compound  symmetry  system  method  result  experimental value
orthorhombic CeLaZn4  Imm2  +0.75% (001) biaxial strain  DFT-PBEsol  maximum site-projected spin moment 0.345 μ_B; energy difference ΔE with respect to the unstrained lattice 0.475 meV per atom; average in-plane normal stress (+ tensile, − compressive) 0.581 GPa  -
spinel cobalt rhodite  -  at a pressure of 2 GPa  DFT-PBE  maximum site-projected spin moment 2.241 μ_B  CoRh2O4 (Fd-3m): ordered moment 3.11 μB (for Co, at 4 K, by neutron diffraction, on a powder)